DFT results

Within PBEsol, orthorhombic GaLaOSe$_{2}$ (space group Pca2$_{1}$, no. 29) is found to have a volume of 21.2 Å³ per atom.
Within HSEsol, chalcopyrite GaCuSe$_{2}$ (under biaxial strain of +2.25% in the (110) plane) is found to have a volume of 22.0 Å³ per atom. Experiment gives unstrained GaCuSe2 (I-42d) a volume of 21.76 Å³/atom (293 K, diffraction).
tetragonal KBSiS$_{4}$ (space group I-4, no. 82) was studied in r2SCAN, where its volume equals 22.3 Å³ per atom.
Within WC, hexagonal Cu$_{3}$Si (space group P6$_{3}$/mmc, no. 194) is found to have a volume of 11.6 Å³ per atom.
Within TM, NiSi2 (space group Pnnm) is found to have a volume of 13.1 Å³ per atom. Measurements on NiSi2 (Fm-3m) find a volume of 13.17 Å³/atom (diffraction).
Mg3Nb2O8 (space group C2/m) was studied in HSE06, where its volume equals 11.8 Å³ per atom.
Within r2SCAN, Cu3N (space group Pm-3m) is found to have a volume of 13.6 Å³ per atom. As measured, Cu3N (Pm-3m) has a volume of 13.87 Å³/atom (diffraction).
monoclinic Po$_{3}$TeCl$_{4}$ (space group Cm, no. 8) was studied in HSE06+D3(BJ), where its volume equals 29.3 Å³ per atom.
monoclinic AlGa$_{2}$Sb$_{3}$ (space group Cm, no. 8) was studied in MACE-MPA-0 (machine-learned potential), where its volume equals 29.8 Å³ per atom.
trigonal GaBaPO (space group P3m1, no. 156) was studied in PBEsol, where its volume equals 21.4 Å³ per atom.
Within OFR2, Pt4Ag (space group C2/m) is found to have a volume of 15.4 Å³ per atom.
orthorhombic NbTi$_{3}$C$_{3}$N (space group Amm2, no. 38) was studied in r2SCAN, where its volume equals 10.3 Å³ per atom.
rhombohedral TiHfMg$_{2}$O$_{6}$ (space group R3, no. 146) (-0.75% uniaxial deformation along [0001]) was studied in r²SCAN-L, where its volume equals 10.7 Å³ per atom.
Within PET-OMAD-S (machine-learned potential), orthorhombic FeSe$_{2}$ is found to have a volume of 15.9 Å³ per atom. As measured, it has a volume of 16.61 Å³/atom (diffraction).
monoclinic ZnGePSb (space group Cc, no. 9) was studied in PET-OMat-S (machine-learned potential), where its volume equals 24.6 Å³ per atom.
Within rev-vdW-DF2, tetragonal SnAu$_{2}$MgTe$_{4}$ (space group I-4, no. 82) is found to have a volume of 33.2 Å³ per atom.
Within LAK, cubic LaCd$_{4}$Ba (space group F-43m, no. 216) is found to have a volume of 30.7 Å³ per atom.
2H-SnS$_{2}$ (space group P-3m1, no. 164) was studied in PET-OMAD-S+D3(BJ) (machine-learned potential), where its volume equals 21.0 Å³ per atom.
YIn2GaN4 (space group Pm) was studied in PET-OMAD-S (machine-learned potential), where its volume equals 14.9 Å³ per atom.
rhombohedral CuBa$_{2}$O$_{2}$F (space group R-3m, no. 166) was studied in vdW-DF-cx, where its volume equals 21.5 Å³ per atom.
Within PBEsol, tetragonal Mg$_{2}$NaCsAs$_{2}$ (space group P4mm, no. 99) is found to have a volume of 28.3 Å³ per atom.
Within r2SCAN, trigonal RhMg$_{2}$ (space group P-3m1, no. 164) is found to have a volume of 16.3 Å³ per atom.
Within PBEsol, tetragonal Cu$_{2}$MgGeSe$_{4}$ (space group I-42m, no. 121) (+3% uniaxial deformation along [001]) is found to have a volume of 22.4 Å³ per atom.
Within r2SCAN, trigonal AgYTe$_{2}$ (space group P-3m1, no. 164) is found to have a volume of 28.9 Å³ per atom.
Within CHGNet 0.3.0 (machine-learned potential), hexagonal AlB$_{2}$ (space group P6/mmm, no. 191) is found to have a volume of 8.5 Å³ per atom.
Within PBEsol+D3, orthorhombic PSF$_{3}$ (space group Pmn2$_{1}$, no. 31) (at a pressure of 1 GPa) is found to have a volume of 15.4 Å³ per atom.
Within PET-OMat-S (machine-learned potential), MgAs2 (space group Pna21) is found to have a volume of 27.7 Å³ per atom.
orthorhombic Pt$_{2}$IrCr$_{3}$Zr$_{6}$ (space group Cmmm, no. 65) was studied in HSE06 (remark: doubtful), where its volume equals 18.3 Å³ per atom.
Within TM, trigonal MgBa$_{2}$H$_{6}$ (space group P-3m1, no. 164) is found to have a volume of 13.6 Å³ per atom.
Within BEEF-vdW, orthorhombic W$_{4}$GeSi$_{7}$ (space group Pmm2, no. 25) is found to have a volume of 13.8 Å³ per atom.
hexagonal Al$_{6}$Au$_{3}$AgSr$_{2}$ (space group P-6m2, no. 187) was studied in HSE06, where its volume equals 20.1 Å³ per atom.
Within PET-OMAD-S (machine-learned potential), trigonal Cd$_{3}$SSe$_{2}$ (space group P3m1, no. 156) is found to have a volume of 27.0 Å³ per atom.